Computed values

compound  space group  system  measured  method  remark  result
anatase TiO$_2$  I4$_1$/amd  (110) biaxial strain, ε = -3%  unstrained TiO2 (anatase, I41/amd): highest zone-centre phonon 639 cm⁻¹ (powder, Raman)  Buckingham (force field)  without LO-TO splitting  highest zone-center phonon 856 cm⁻¹
CuPt-ordered In$_{0.5}$Ga$_{0.5}$P  -  under uniaxial strain of +0.5% in the [0001] direction  -  DFT-PBEsol  -  mean transverse strain -0.109 %
cubic YScO$_3$ (yttrium scandium oxide)  Pm$\bar{3}$m  -  YScO3 (amorphous): band gap 6.0 eV (film)  HSEsol  -  computed band gap 3.68 eV
orthorhombic RbAuO$_2$ (rubidium gold oxide)  Cmcm  lattice parameters set to CsAuO$_2$ values  -  DFT-PBEsol  -  mean distance to the nearest neighbour 2.223 Å; mean distance from the Rb site to its 9 nearest neighbours 3.252 Å
monoclinic PdPtBr$_4$ (palladium platinum bromide)  Pc  -  -  GLLB-SC  doubtful  electron effective mass 0.87 electron masses
orthorhombic FePtB$_2$ (iron platinum boride)  Pmc2$_1$  -  -  WC  doubtful: the average over energy may be far from the value at the Fermi level itself, and can even change the other way  density of states within about 0.2 eV of the Fermi level 0.406 states/eV per atom
monoclinic Li$_3$Mn$_2$Ni$_5$O$_{12}$ (lithium manganese nickel oxide)  C2  -  -  PBE+U  -  magnetic moment 0.59 μB per atom
orthorhombic ordered WS$_{0.5}$Se$_{1.5}$  Pmn2$_1$  -  -  HSE06@PBE  -  computed band gap 1.41 eV
spinel ZnIn$_2$O$_4$  Fd$\bar{3}$m  -  -  DFT-PBEsol  -  electron effective mass 0.18 electron masses
trigonal TaSi$_2$C$_3$  P3m1  (0001) biaxial strain, ε = +1%  -  DFT-r2SCAN  -  density of states within about 0.2 eV of the Fermi level 0.325 states/eV per atom
CsS2  I4/mmm  -  -  DFT-PBEsol  -  lowest optical phonon at the zone centre (negative if imaginary) 100.6 cm⁻¹
GaS (gallium sulfide)  -  two-dimensional crystal  -  RPBE  -  ionization energy 6.19 eV
hexagonal La$_2$AgCuSi$_2$ (lanthanum silver copper silicide)  P$\bar{6}$m2  under uniaxial strain of -0.8% in the [0001] direction  -  PET-OMat-S (machine-learned potential)  -  volume 22.6 Å³ per atom
monoclinic YScSi$_2$O$_7$  C2  under uniaxial strain of +2% in the [100] direction  -  DFT-PBEsol  -  longest distance from Sc to its first shell of neighbours 2.135 Å; mean transverse strain -0.695 %
tetragonal ZnGeO$_2$  P4/nmm  -  -  DFT (LDA)  -  electron effective mass 0.47 electron masses
beta-Si$_3$N$_4$  -  initial symmetry P63/m  electronic permittivity 4  revPBE+D3(BJ)  -  mean electronic relative permittivity 4.230